Calculated properties

DFT-LDA gives MgHg2Zn3Se6 in No. 157 a calculated smallest direct gap of 0.479 eV.
HSE06@PBE predicts that Ge2BiSb3Te8 in No. 6 (+1.5% (001) biaxial strain) (remark: doubtful: the k-points may have missed a band edge, or a crossing of bands) has a calculated energy band gap of 0.41 eV.
GGA-PBE predicts that ordered Mg0.25Cd0.5Zn0.125Hg0.125Te in No. 44 (-1% (001) biaxial strain) has an E(ε) − E(0) of 0.866 meV/atom and a mean biaxial stress (tension positive) of -0.400 GPa.
PET-OMAD-S (machine-learned potential) gives ordered Ga0.75Al0.25P in No. 38 a volume of 20.2 Å³ per atom.
MACE-MPA-0 (machine-learned potential) predicts that InGaAlSb3 in No. 156 has a wavenumber of the lowest-lying optical phonon at the Brillouin zone centre (negative if imaginary) of 38.41 cm-1.
GGA-PBE gives MnWSb2 in No. 164 (at a pressure of 1.5 GPa) a unit cell dimension a of 4.173 Å, a lattice parameter c of 5.458 Å, a volumetric mass density of 9.733 g/cm^3, a mean nearest-neighbour (NN) spacing of 2.744 Å, a min. Sb–1NN distance of 2.760 Å and a d_max from Sb to its first coordination shell of 2.777 Å.
GGA-PBEsol predicts that Ba3Ti2NbO9 in No. 65 has a volumetric mass density of 6.363 g/cm^3, a mean nearest-neighbour (NN) spacing of 2.160 Å, a unit cell dimension a of 5.678 Å, a cell length b of 17.03 Å, a lattice parameter c of 4.018 Å and a ⟨d_NN⟩ (Nb site, 6-fold coordination) of 2.004 Å.
Measurements on unstrained TiFe2 (P63/mmc) find a volume of 13.00 Å³/atom (diffraction). GGA-PBEsol predicts that C14 Laves phase TiFe2 (-2% (11-20) biaxial strain) has a volume of 11.6 Å³ per atom.
WC gives Ba2SrTi3O9 in No. 164 (remark: doubtful: it includes the strain energy of another functional's geometry) an enthalpy of formation of -3.22 eV per atom.
DFT-LDA predicts that HgZnS2 in P3m1 (+0.8% biaxial strain in the (0001) plane) has a volume of 21.8 Å³ per atom.
GGA-PBEsol predicts that MnZnTe2 in No. 160 (same cell size and shape as CoZnTe2) has an electronic density of states near the Fermi level (within about 0.2 eV) of 0.486 states/eV per atom, a mean Fermi speed of 2.692 10⁵ m/s, a spin polarization near the Fermi level of -46.01 % and a largest on-site spin moment of 3.867 μB.
Measurements on unstrained BiI3 (P-3) find a volume of 41.94 Å³/atom (diffraction). PET-OMAD-S+D3(BJ) (machine-learned potential) gives BiI3 in P-3 (+3.6% biaxial strain in the (0001) plane) a volume of 42.8 Å³ per atom.
GGA-PBE gives Pr2TiAlO6 in No. 148 a volume of 11.5 Å³ per atom.
In the lab, InSb (F-43m) shows a density of 5.78 g/cm³ (300 K). GGA-PBE gives rock-salt InSb in Fm-3m a unit cell dimension a of 6.125 Å, a volumetric mass density of 6.837 g/cm^3 and a mean nearest-neighbour (NN) spacing of 3.063 Å.
RPBE predicts that rock-salt BaSe in No. 225 (uniaxial [111] strain of +3.6%, laterally clamped) has an average electron effective mass of 0.43 mₑ.
PBE0@PBE gives ordered Mg0.5Zn0.5WO4 in No. 3 (-1% (001) biaxial strain) a calculated smallest direct gap of 5.617 eV.
GGA-PBEsol gives ScSbSeTe2 in No. 44 a volumetric mass density of 6.183 g/cm^3, a mean nearest-neighbour (NN) spacing of 2.851 Å, a unit cell dimension a of 3.811 Å, a cell length b of 5.738 Å, a lattice parameter c of 24.61 Å and a ⟨d_NN⟩ (Sc site, 6-fold coordination) of 2.836 Å.
r²SCAN gives HfRuN2 in No. 187 (same cell size and shape as HfZrN2) an electronic density of states near the Fermi level (within about 0.2 eV) of 0.709 states/eV per atom.
GGA-PBE predicts that an atomically thin sheet of CrNbS4 (same cell size and shape as CrNbSe4) has a calculated energy band gap of 0.00 eV.
PBE0@PBE gives LaYO3 in No. 156 a calculated energy band gap of 6.61 eV.
GGA-PBEsol gives Na5MnO5 in No. 15 (magnetic moments reversed on every other (001) plane) a volume of 12.9 Å³ per atom.
MACE-MPA-0 (machine-learned potential) gives ordered W0.75Mo0.25STe in No. 6 (remark: doubtful: it includes the strain energy of another functional's geometry) an enthalpy of formation of -0.40 eV per atom.
PET-OMAD-S (machine-learned potential) gives ReAl6 in No. 63 (+1.6% [100] uniaxial strain) a volume of 16.2 Å³ per atom.
HSE06@PBE predicts that GeY2S4 in No. 119 (uniaxial [001] strain of +2.25%, laterally clamped) has a calculated smallest direct gap of 2.029 eV.
SevenNet-l3i5 (machine-learned potential) predicts that CrFe2 in No. 69 (+1% biaxial strain parallel to (001), zero out-of-plane strain) (remark: doubtful: it relaxed to a cell whose proportions differ from the given one's by over 8%) has an E(ε) − E(0) of 4.014 meV/atom and a mean biaxial stress (tension positive) of 5.877 GPa.
GGA-PBEsol gives VPO5 in C2/m (+1.5% shear strain between [010] and [100]) a calculated energy band gap of 1.72 eV.
HSE06@PBE predicts that Ga4P2AsSb in I-4 (+1.6% biaxial strain in the (110) plane) has a calculated smallest direct gap of 1.218 eV.
PW91 predicts that A15 Nb3Si has an electronic density of states near the Fermi level (within about 0.2 eV) of 1.340 states/eV per atom.
GGA-PBE predicts that ZrTa2N3 in C2/m (-0.75% uniaxial strain along [001]) has an electronic density of states near the Fermi level (within about 0.4 eV) of 0.387 states/eV per atom, an E(ε) − E(0) of 0.688 meV/atom and a uniaxial stress σ (positive in tension) of -2.550 GPa.
Measurements on unstrained BaTiO3 (Pm-3m) find a band gap of 3.41 eV (thermal gap from high-temperature equilibrium conductivity (above 600 C), conductivity minimum vs PO2). GGA-PBE gives cubic BaTiO3 in Pm-3m (+3% biaxial strain in the (001) plane, other dimensions held) a calculated energy band gap of 1.59 eV.
GGA-PBEsol predicts that Ga4Al3As7 in No. 8 (Cm site ordering, fraction of unlike pairs = 48%) (remark: doubtful: it includes the strain energy of another functional's geometry) has an enthalpy of formation of -0.36 eV per atom.
revPBE predicts that tetragonal BaFe2As2 (-1.5% (001) biaxial strain) (remark: doubtful) has an electronic density of states near the Fermi level (within about 0.2 eV) of 0.722 states/eV per atom.